DFT results

We ran PET-OMat-S (machine-learned potential) on fluoroperovskite cesium calcium fluoride (pressure: 4 GPa) and found that its volume is 17.9 Å3/atom.

We ran DFT (PBEsol) on B2 TiRu (Pm-3m) and found that its unit-cell edge length a is 3.046 Å, its density ρ is 8.754 g/cc, its avg. NN distance r_NN is 2.638 Å and its average bond length from Ti to its 8 closest atoms is 2.638 Å. Measurements on it find a = 3.067 Å (B2).

When CuAu-ordered GaInP2 (P-4m2) (+1% equibiaxial strain in (001)) is calculated with DFT (PBEsol), the electron effective mass m* is 0.08 mₑ. Experimentally, GaInP2 (alloy, F-43m) has an electron mass of 0.092 m_e (film, optically detected cyclotron resonance).

When hexagonal yttrium dicarbide (P6/mmm) is calculated with DFT (PBEsol), the volume is 9.7 Å3/atom. Measurements on YC2 (I4/mmm) find a volume of 13.95 Å³/atom (diffraction).

When zinc-blende boron phosphide is calculated with PET-OMAD-S (machine-learned potential), the VRH shear modulus G is 133.7 GPa, the polycrystalline Young's modulus (Hill) is 313.4 GPa, the C11 is 300.2 GPa, the C12 is 89.26 GPa, the C44 is 156.6 GPa and the Hill-averaged Poisson ratio is 0.173. Measurements on BP (F-43m) find a shear modulus of 157 GPa (polycrystal, derived from nanoindentation modulus and X-ray bulk modulus), a Young's modulus of 324 GPa, a C11 of 354 GPa (single crystal, picosecond interferometry at room temperature), a C12 of 100 GPa (zincblende, 298 K, Brillouin scattering), a C44 of 160 GPa (zincblende, 298 K, Brillouin scattering) and a Poisson's ratio of 0.19.

When AlB2-type zirconium diboride (under uniaxial strain of +1.6% in the [11-20] direction, other dimensions fixed) is calculated with DFT (PBEsol), the electron-phonon resistivity at 300 K is 5.2 μΩ·cm. Measurements on unstrained ZrB2 (P6/mmm) find a resistivity of 9.2 μΩ cm (298 K).

When rock-salt lanthanum monosulfide (+1% equibiaxial strain in (001)) is calculated with DFT (PBEsol), the density ρ is 5.700 g/cc, the avg. NN distance r_NN is 2.897 Å, the minimum distance from S to its nearest neighbors is 2.897 Å, the longest S–neighbour distance in the first coordination sphere is 2.932 Å and the strain perpendicular to the (001) plane is -0.207 %. Measurements on unstrained LaS (Fm-3m) find a density of 5.61 g/cm³ (x-ray).

When Ag2InAu (P4/mmm) is calculated with r2SCAN meta-GGA, the mean density of states in a window of roughly ±0.2 eV centred on E_F is 0.273 states/eV per atom, the average v_F is 12.40 10⁵ m/s, the free-carrier plasma energy averaged over all directions is 8.487 eV, the intraband plasma energy for polarisation parallel to the basal plane is 8.727 eV, the c-axis unscreened plasma energy is 7.986 eV and the ρ × λ (directional average) is 9.444 10⁻¹⁶ Ω m².

We ran r2SCAN meta-GGA on fcc aluminum and found that its mean density of states in a window of roughly ±0.2 eV centred on E_F is 0.357 states/eV per atom, its average v_F is 15.33 10⁵ m/s, its free-carrier plasma energy averaged over all directions is 12.35 eV and its ρ × λ (directional average) is 5.343 10⁻¹⁶ Ω m². In the lab, Al (Fm-3m) shows a plasma energy of 14.8 eV and a product of resistivity and mean free path of 7.6 10⁻¹⁶ Ω m² (single crystal, by Fuchs' model, residual resistivity against thickness).

When trigonal GaSrGeH (P3m1) (biaxially strained by +1.5% in the (0001) plane, cell otherwise fixed) is calculated with DFT-LDA, the strain energy per atom is 4.528 meV/atom and the mean in-plane normal stress in the tension-positive convention is 2.536 GPa.

We ran r2SCAN meta-GGA on trigonal HfTiCP (P3m1) and found that its density ρ is 7.997 g/cc, its avg. NN distance r_NN is 2.317 Å, its unit-cell edge length a is 3.305 Å, its lattice constant c is 5.912 Å and its average P-site bond length (6 nearest neighbors) is 2.584 Å.

We ran DFT (PBEsol) on fluorite-type LaH2 (Fm-3m) (at 2.5 GPa) and found that its volume is 14.1 Å3/atom. Experimentally, LaH2 (Fm-3m) at ambient pressure has a volume of 15.17 Å³/atom (diffraction).

We ran r2SCAN meta-GGA on D022-Ga3Ti and found that its electron-phonon resistivity at 300 K is 12.0 μΩ·cm.

When hexagonal SiSn (P-6m2) (-2.4% equibiaxial strain in (0001)) is calculated with PBE+D3(BJ), the volume is 26.2 Å3/atom.

When bcc potassium (pressure: 2 GPa) is calculated with r2SCAN+rVV10, the mean density of states in a window of roughly ±0.2 eV centred on E_F is 0.626 states/eV per atom and the average v_F is 9.000 10⁵ m/s.

When tetragonal AlRhWNb (P4mm) is calculated with DFT (PBEsol), the volume is 15.3 Å3/atom.

When wurtzite cadmium selenide is calculated with DFT (PBEsol), the lowest optical phonon frequency at Γ (imaginary shown as negative) is 32.74 cm-1, the mean phonon thermal conductivity κ_ph at a temperature of 300 K is 7.428 W/mK, the κ_L (⊥ c, 300 K) is 7.121 W/mK, the c-axis κ_lat at room temperature is 8.043 W/mK and the isotopically pure lattice thermal conductivity κ_pure at room temperature, averaged over x, y and z is 7.637 W/mK. Measurements on it find a thermal conductivity of 6.2 W/(m K) (wurtzite, single crystal), a thermal conductivity of 6.2 W/(m K) (hexagonal, point group 6mm, single crystal, in the basal plane, 293 K) and a thermal conductivity of 6.9 W/(m K) (hexagonal, single crystal, along c, undoped).

When tetragonal NbHfC2 (P4/mmm) is calculated with PET-OMAD-S (machine-learned potential), the volume is 11.6 Å3/atom.

We ran r2SCAN meta-GGA on cubic GaAg2Sc (Fm-3m) and found that its volume is 17.5 Å3/atom.

When hexagonal beryllium (P6_3/mmc) is calculated with PBE+D3, the lowest optical phonon frequency at Γ (imaginary shown as negative) is 479.5 cm-1.

When trigonal AlBNP (P3m1) (pressure: 2 GPa) is calculated with HSE06 hybrid DFT, the calculated electronic band gap is 2.08 eV.

When tetragonal Ti2W3 (I4/mmm) is calculated with revPBE, the volume is 16.7 Å3/atom.

When rhombohedral germanium telluride is calculated with SCAN, the calculated E_g (direct) is 0.507 eV.

We ran PET-MAD-S 1.6 (machine-learned potential) on zinc-blende gallium nitride and found that its mean phonon thermal conductivity κ_ph at a temperature of 300 K is 222.0 W/mK and its isotopically pure lattice thermal conductivity κ_pure at room temperature, averaged over x, y and z is 318.0 W/mK. Experiment gives GaN (P63mc) a thermal conductivity of 2.2 W/(cm K) (n-type).

We ran PET-MAD-S 1.6 (machine-learned potential) on orthorhombic Al3P2N (Imm2) and found that its Debye temperature Θ_D from the average sound velocity is 652.8 K.

We ran DFT (PBEsol) on cassiterite (tin dioxide) (pressure: 3 GPa) and found that its unit-cell edge length a is 4.745 Å, its lattice constant c is 3.212 Å, its density ρ is 6.921 g/cc, its avg. NN distance r_NN is 2.054 Å, its minimum distance from O to its nearest neighbors is 2.054 Å and its longest O–neighbour distance in the first coordination sphere is 2.067 Å. Experimentally, SnO2 (P42/mnm) at ambient pressure has a = 4.72, c = 3.17 Å. Experimentally, SnO2 (cassiterite, P42/mnm) at ambient pressure has a density of 6.9 g/cm³ (specific gravity).

When Ca4TeS3 (Pm-3m) is calculated with DFT (PBEsol), the static dielectric constant κ is 14.9.

When rhombohedral GaAlF6 (R-3) is calculated with PET-OMAD-S (machine-learned potential), the VRH shear modulus G is 50.78 GPa, the polycrystalline Young's modulus (Hill) is 103.3 GPa, the highest Γ-point phonon frequency of the simulation cell is 662.8 cm-1, the formation energy referenced to the R-3c phases of AlF3 and GaF3 is 5.736 meV/atom, the Hill-averaged Poisson ratio is 0.017 and the aggregate compressional wave velocity V_P is 5.202 km/s.

We ran revPBE on trigonal NbVTa2C2 (P3m1) and found that its mean density of states in a window of roughly ±0.2 eV centred on E_F is 0.361 states/eV per atom.

We ran GW (G0W0 from PBEsol) on rock-salt PbSe (Fm-3m) (+3% uniaxial strain along [001]) and found that its calculated E_g (direct) is 0.638 eV. As measured, unstrained PbSe (rocksalt, Fm-3m) has a smallest direct gap of 0.29 eV (300 K).

When GaBP2 (P-4m2) is calculated with HSE06@PBE, the calculated electronic band gap is 1.06 eV.

We ran DFT (PBEsol) on hexagonal AlCu (P-6m2) and found that its phonon-limited basal-plane resistivity at room temperature is 8.024 μΩ·cm, its phonon-limited electrical resistivity ρ_c at room temperature is 7.180 μΩ·cm, its electron-phonon coupling constant λ is 0.249 and its mean free path l_e of conduction electrons at room temperature is 18.72 nm. In experiments on AlCu (C2/m), the resistivity is 8.7 μΩ cm (295 K).